Computed values

CdZnNCl(11-20) slab (#160), 6.9 Å thick by PBE+D3 (remark: doubtful: it includes the strain energy of another functional's geometry) => surface energy 0.63 J m-2
SnGe (F-43m), (110) surface, 6.5 Å film, hydrogen-capped by PBEsol => E_surf with the bulk solid and H2 molecules as reference states 0.429 J m-2
NaScZn4N4 (P2/m) by PBEsol => electron effective mass 0.14 m_e
WMoSi4 (P4/mmm) by PW91 => N(E) within ~0.4 eV of EF 0.134 states/eV per atom
NbMo(100) slab (#65), 9.7 Å thick by PBE => surface energy 3.07 J m-2
Hf4TiCN4 (#8), point defect C_i (q = 0), 30-atom simulation cell, with respect to the elemental phases by MACE-MPA-0 (machine-learned potential) => formation energy E_f 3.95 eV
Hf3TiS8 (P-3m1) by PBE+D3(BJ) => enthalpy of mixing ΔH_mix from the P-3m1 end members HfS2 and TiS2 14.57 meV atom⁻¹
SnSi9C2 (#8) by PBEsol => unit-cell parameter a 12.23 Å, b 3.589 Å, c-axis lattice parameter 10.34 Å
Fe3Al (Fm-3m), (110) surface, 4.0 Å film by PBEsol => WF 4.76 eV
zincblende gallium(III) nitride(110) slab (#216), 7.9 Å thick by HSE06@PBE => conduction band minimum below the vacuum level 3.89 eV [observed: GaN (wurtzite, P63mc): electron affinity 4.1 eV (298 K)]
ZrTiVN3 (#156) by PBEsol (remark: without LO-TO splitting) => maximum zone-center phonon frequency (no LO-TO splitting) 602 cm-1
WMoS4 (#8), 2D slab, layer count 2 by HSE06@PBE => theoretical direct band gap 2.222 eV [observed: bulk Mo0.5W0.5S2 (alloy, 2H, P63/mmc): smallest direct gap 1.94 eV (80 K, reflectance spectroscopy)]